Simulation summary

DFT-HSE06 run on Cs2PbCl3I (space group I4mm) finished: computed Eg (direct) = 3.323 eV
DFT-HSE06 run on BaMgOS (space group P63mc) finished: computed Eg (direct) = 4.745 eV
DFT-HSE06 run on CuAu-ordered GaAlN2 (space group P-4m2), at 3 GPa finished: computed Eg (direct) = 4.295 eV
HISS run on GeS2 (space group I-42d), (110) biaxial strain, ε∥ = +2.4%, ε⊥ = 0 finished: computed Eg (direct) = 4.520 eV, total energy per atom referenced to zero strain = 5.477 meV/atom, average in-plane normal stress (+ tensile, − compressive) = 1.455 GPa
GW (G0W0 from r2SCAN) run on HfSn2S6 (space group R-3) finished: computed Eg (direct) = 2.134 eV
MGGAC run on BaCu2O2 (space group I41/amd), +4.5% shear strain between [001] and [100] finished: computed Eg (direct) = 1.506 eV
r2SCAN+D3(BJ)-ATM run on FrAuSe (space group Cmcm), with the lattice vectors of FrAuS finished: computed Eg (direct) = 1.618 eV
GW (G0W0 from HSE06) run on PbCl4 (space group C2/c), under 4.5 GPa finished: computed Eg (direct) = 3.450 eV
revPBE0 run on GaN (space group P42/mnm) finished: computed Eg (direct) = 3.929 eV [expt.: GaN (wurtzite, P63mc): band gap = 3.42 eV]
DFT-HSE06 run on Y3Sc2Ga2N7 (space group R-3m), with the lattice vectors of Y3Sc2Al2N7 finished: computed Eg (direct) = 1.889 eV
DD-r2SCANH run on CsMg4P3 (space group P4/mmm) finished: computed Eg (direct) = 2.577 eV
HSEsol run on MgSO4 (space group I-4) finished: computed Eg (direct) = 7.492 eV
revPBE0 run on RbCs2As (space group Fm-3m) finished: computed Eg (direct) = 1.900 eV
DFT-r2SCAN run on CuAu-ordered Ga0.5Al0.5As, -2.25% (100) biaxial strain finished: computed Eg (direct) = 1.323 eV
MN12-SX run on Ba2CaSeO6 (space group Fm-3m) finished: computed Eg (direct) = 4.643 eV
DFT-HSE06 run on Zn6TiO8 (space group Fm-3m), +0.75% uniaxial strain along [111] finished: computed Eg (direct) = 3.279 eV
PBE0 run on ordered Sn0.8Ge0.2Te (space group R-3m) finished: computed Eg (direct) = 0.682 eV
DFT-HSE06 run on ordered Li3As0.5Sb0.5 (space group P-6m2) finished: computed Eg (direct) = 2.222 eV
DFT-HSE06 run on LiNb3O8 (space group Cm), under 8 GPa finished: computed Eg (direct) = 4.090 eV [expt.: LiNb3O8 (P21/c) at ambient pressure: band gap = 3.76 eV (powder, diffuse reflectance)]
DFT-r2SCAN run on MgZn2SeTe2 (space group Imm2), applied [100]–[010] shear of +4.5% finished: computed Eg (direct) = 2.107 eV
RS-DDH+SOC run on ordered In0.75Al0.25P0.5As0.5 (space group P3m1) finished: computed Eg (direct) = 0.920 eV
DFT-HSE06 run on ordered In0.5Al0.5P (space group P-4m2) finished: computed Eg (direct) = 2.130 eV [expt.: In0.5Al0.5P (alloy, F-43m): smallest direct gap = 2.61 eV (film, 6e+17 carriers per cm³, p-type cladding layer in laser structure, photoreflectance)]
DFT-HSE06 run on PbSiO3 (space group Pm-3m), (001) biaxial strain, ε∥ = -4.5%, ε⊥ = 0 finished: computed Eg (direct) = 3.754 eV
evGW@r2SCAN run on ordered W0.25Mo0.75Te2 (space group Imm2) finished: computed Eg (direct) = 1.381 eV
DFT-PBEsol run on ordered CdGe0.5Si0.5As2 (space group I-4) finished: computed Eg (direct) = 0.147 eV
Hartree-Fock run on Cu2ScAlSe4 (space group I-42m), +1% (001) biaxial strain finished: computed Eg (direct) = 8.976 eV
GW (G0W0 from r2SCAN) run on SnSi2 (space group I-4m2), -1% (001) biaxial strain finished: computed Eg (direct) = 0.826 eV
OFR2 run on ordered Mg0.4Cd0.6S (space group I-4m2), with the lattice vectors of Mg2Cd3Se5 finished: computed Eg (direct) = 1.588 eV
HISS run on NaLiCuPS4 (space group I-4) finished: computed Eg (direct) = 3.844 eV
DFT-HSE06 run on Li2LuYSe4 (space group P2/m) finished: computed Eg (direct) = 2.495 eV
DFT-PBEsol run on RbLiCd3O4 (space group Cm) finished: computed Eg (direct) = 0.775 eV
DD-RSH-CAM run on Hf2GeN4 (space group I-42d), +1.2% uniaxial strain along [001] finished: computed Eg (direct) = 3.178 eV